DFT results

Within GGA-PBEsol, SnHfC2O8 (space group #119) (under 1.5 GPa) is found to have a mean atomic volume of 9.2 Å³ per atom.

Cs2SiF6 (space group #225) (-1% strain applied along the [111] axis) was studied in LDA, where its calculated lowest direct band-gap energy E_dir equals 7.477 eV.

Al2MgH8 (space group #164) was studied in LDA, where its mean atomic volume equals 11.6 Å³ per atom.

Within GGA-PBE, NbTaY2O8 (space group #5) (+2.25% biaxial strain in (010), no Poisson relaxation) is found to have a mean nearest-neighbour distance of 1.979 angstrom, a shortest Nb nearest-neighbour distance of 1.853 angstrom and a longest center-to-vertex distance in the Nb coordination polyhedron of 1.941 angstrom.

Li2PbNP (space group P4/mmm) was studied in PET-OMAD-S (machine-learned potential) (remark: without LO-TO splitting), where its highest phonon wavenumber at q = 0 (without LO–TO splitting) equals 574 cm⁻¹.

Within LDA, Sn2Ge3SSe4 (space group Cm) (remark: doubtful: the gap is so narrow that the bands may be crossed or inverted) is found to have a calculated lowest direct band-gap energy E_dir of 0.103 eV.

Within r²SCAN, Ba2PbSn3O9 (space group P4/mmm) is found to have a cell length a of 4.118 angstrom, a c-axis length of 12.35 angstrom, a crystal density of 7.788 g/cm³, a mean nearest-neighbour distance of 2.224 angstrom, a shortest O nearest-neighbour distance of 2.031 angstrom and a longest center-to-vertex distance in the O coordination polyhedron of 2.071 angstrom.

Within LAK, V3Na2S6Te (space group #189) is found to have a calculated band gap Eg of 0.00 eV.

A15 V3Si (space group Pm-3n) was studied in revPBE, where its near-Fermi-level density of states (DOS, window half-width ≈ 0.2 eV) equals 1.480 states/eV per atom.

An isolated sheet of ordered SiAs0.5P0.5 (+2% in-plane biaxial strain) was studied in revTPSS (remark: doubtful), where its conduction band minimum below the vacuum level equals 4.09 eV.

ordered Hf0.5Ti0.5S2 (space group #164) ((0001)-plane biaxial strain: +2%) was studied in PBE+D3(BJ) (remark: without LO-TO splitting), where its highest phonon wavenumber at q = 0 (without LO–TO splitting) equals 339 cm⁻¹.

Within HSEsol, a sheet of GeSb2Se4 (-1% uniaxial strain in its plane, at right angles to a shortest lattice vector) (remark: doubtful) is found to have a conduction band minimum below the vacuum level of 4.76 eV.

Ni2Fe (space group #65) (+1.5% biaxial strain in (100), no Poisson relaxation) was studied in GGA-PBE, where its net magnetization equals 1.36 Bohr magnetons per atom. Experimentally, unstrained Ni2Fe (alloy, Fm-3m) has a saturation moment per atom of 1.444 μB (2 K, SQUID).

Within GGA-PBE, Cr10Pr4Er5Ge10 (space group #71) is found to have a mean atomic volume of 19.6 Å³ per atom.

Within GGA-PBE, SnGe3 (space group P-3m1) (+1.5% biaxial strain in the (0001) plane) is found to have a mean atomic volume of 27.8 Å³ per atom.

Within HSE06@PBE, ordered W0.5Mo0.5O3 (space group #38) (strained +1.2% in shear between [100] and [010]) is found to have a calculated lowest direct band-gap energy E_dir of 2.921 eV.

Within GFN1-xTB (tight binding), anatase TiO2 (under 9 GPa) is found to have a calculated band gap Eg of 1.69 eV. Experiment gives TiO2 (anatase, I41/amd) at ambient pressure a band gap of 3.2 eV (bulk).

ordered Ge0.25Si0.75 (space group #156) ((0001)-plane biaxial strain: +2.4%) was studied in RPBE, where its strain energy per atom equals 14.69 meV atom⁻¹ and its half-trace of the in-plane stress tensor (compression negative) equals 4.323 GPa.

Ga8CrW (space group #12) was studied in PET-OMat-S (machine-learned potential) (remark: without LO-TO splitting), where its highest phonon wavenumber at q = 0 (without LO–TO splitting) equals 208 cm⁻¹.

Within LDA, InAg2Sc (space group #225) is found to have a near-Fermi-level density of states (DOS, window half-width ≈ 0.2 eV) of 0.389 states/eV per atom and a ⟨vF⟩ of 6.267 10⁵ m/s.

GaAuTe2 (space group #187) was studied in PBE+D3(BJ), where its mean atomic volume equals 31.3 Å³ per atom.

Within r²SCAN, cubic BiLi3 is found to have an average electron effective mass of 0.33 m_e.

Within rigid-ion Morse (force field), ZrGeO4 (space group #14) is found to have a shear modulus (VRH average) of 135.3 GPa, a polycrystalline Young's modulus (Hill) of 346.8 GPa, a Poisson's ratio (Voigt–Reuss–Hill average) of 0.281, a vL (polycrystal) of 8.815 km/s, a transverse wave speed cT in a polycrystalline solid of 4.861 km/s and a Debye temperature (elastic) of 724.9 K.

TeI2 (space group #136) was studied in PBE0, where its calculated lowest direct band-gap energy E_dir equals 2.170 eV.

Ag3SbTe4 (space group #221) was studied in GGA-PBEsol (remark: doubtful), where its near-Fermi-level density of states (DOS, window half-width ≈ 0.2 eV) equals 0.448 states/eV per atom.

TiSeS (space group P-3m1) (+0.8% uniaxial strain along [11-20]) was studied in LDA, where its calculated band gap Eg equals 0.00 eV.

Within PBE+D3(BJ), BaSi2 (space group #191) is found to have a near-Fermi-level density of states (DOS, window half-width ≈ 0.2 eV) of 0.582 states/eV per atom and a ⟨vF⟩ of 5.415 10⁵ m/s.

InGaAg2Te4 (space group #82) was studied in LDA, where its mean atomic volume equals 30.1 Å³ per atom.

Within EAM (force field), WTi (space group #65) (strained +3.6% in shear between [010] and [100]) (remark: without LO-TO splitting) is found to have a highest phonon wavenumber at q = 0 (without LO–TO splitting) of 285 cm⁻¹.

Within LDA, VGaAg2Te4 (space group #82) is found to have a mean atomic volume of 28.7 Å³ per atom.

Ge3Si2C7 (space group #8) was studied in GGA-PBE, where its near-Fermi-level density of states (DOS, window half-width ≈ 0.4 eV) equals 0.169 states/eV per atom.

Within GGA-PBE, KCO2 (space group #55) is found to have an average electron effective mass of 1.47 m_e.